Calculated properties

Crystal & Symmetry & Case & Theory & Remark & Result & measured \\
\hline
zircon O4ScV & - & - & HSE06 & - & calculated minimum vertical band gap 4.135 eV & optical gap = 3.49 eV (77 K, lowest band of the luminescence excitation spectrum) \\
rhombohedral H4La2S & R-3m, #166 & - & HSE06 & doubtful: it includes the strain energy of another functional's geometry & heat of formation -1.18 eV/atom & - \\
α-quartz SiO2 & P3221 & +0.5% uniaxial strain along [0001] & SOGGA11-X & - & calculated energy band gap 9.62 eV & unstrained SiO2 (quartz, P3121): band gap = 9.0 eV (approximate) \\
wurtzite GaN & P63mc & +1.2% uniaxial strain along [1-100] & r²SCAN & - & unit-cell parameter a 3.214 Å; cell length c 5.183 Å; density ρ 6.043 g/cm^3; mean nearest-neighbour (NN) spacing 1.953 Å; shortest Ga nearest-neighbour distance 1.953 Å; longest Ga bond length in the first coordination shell 1.958 Å & unstrained GaN (hexagonal, P63mc): a = 3.19, c = 5.177 Å (polycrystal, powder X-ray diffraction), density = 6.1 g/cm³ (293 K) \\
GeHf3C3Sn & Amm2 & - & r²SCAN & without LO-TO splitting & highest phonon wavenumber at q = 0 (without LO–TO splitting) 606 cm⁻¹ & - \\
monoclinic Ga3InP3Sb & Pm, #6 & +2.25% shear strain between [010] and [100] & PBE0 & - & calculated minimum vertical band gap 1.233 eV; strain energy 1.698 meV atom⁻¹; τ_shear 1.022 GPa & - \\
rhombohedral AlC2O6Rb & R-3, #148 & - & GGA-PBEsol & - & average electron effective mass 1.40 m₀ & - \\
YPdZn2Al & Imm2 & - & LDA & - & mean atomic volume 17.2 Å^3/atom & - \\
LN-type O3SnZn & - & +2% biaxial strain in the (11-20) plane & rigid-ion Morse (force field) & - & mean atomic volume 11.3 Å^3/atom & - \\
monoclinic S4SnZr & P2/m, #10 & - & rVV10 & - & Hill-averaged shear modulus GH 19.29 GPa; E_Hill 49.24 GPa; Poisson's ratio (Hill) 0.277 & - \\
Mg2SSe & R-3m & -3% biaxial strain in the (0001) plane & r²SCAN & - & mean atomic volume 18.1 Å^3/atom & - \\
cubic ordered Ba0.5Sr0.5Si2 & F-43m, #216 & - & HSE06 & - & calculated minimum vertical band gap 1.029 eV; directionally averaged hole effective mass (harmonic mean) 0.267 m₀; Hill-averaged shear modulus GH 21.27 GPa; E_Hill 51.85 GPa; elastic stiffness coefficient c11 57.67 GPa; elastic stiffness coefficient c12 17.28 GPa & - \\
Li7TaO6 & R3 & -1.5% biaxial strain in the (11-20) plane & DD-RSH-CAM & - & calculated minimum vertical band gap 8.329 eV & - \\
orthorhombic Al2CoY & Cmcm, #63 & +1% uniaxial strain along [100] & GGA-PBEsol & - & min. optical phonon freq. at Γ (imag. as negative) 119.3 cm⁻¹ & - \\
hexagonal Ag3CuTi2 & P-6m2, #187 & +1.5% biaxial strain in the (11-20) plane, other dimensions held & vdW-DF-cx & - & mean density of states in a window of roughly ±0.2 eV centred on EF 0.783 states/eV per atom; strain energy 7.369 meV atom⁻¹; mean in-plane stress σ∥ (positive = tensile) 4.388 GPa & - \\
AlSb & F-43m & -1% biaxial strain in the (111) plane & PBEsol on HSE06 bands + spin-orbit coupling & - & directionally averaged electron mobility at 300 K 306.3 cm2/V·s; mean electron mobility in the plane of strain at 300 K 261.4 cm2/V·s; μe,⊥(300 K) along the strain-plane normal 396.1 cm2/V·s; directionally averaged hole mobility at 300 K 846.5 cm2/V·s; average hole drift mobility in the plane of strain at 300 K 1110 cm2/V·s; 300 K hole mobility in the direction normal to the strained plane 320.3 cm2/V·s & unstrained AlSb (F-43m): electron mobility = 200 cm²/(V s) (295 K, Hall mobility); unstrained AlSb (ZnS type, F-43m): hole mobility = 420 cm²/(V s) \\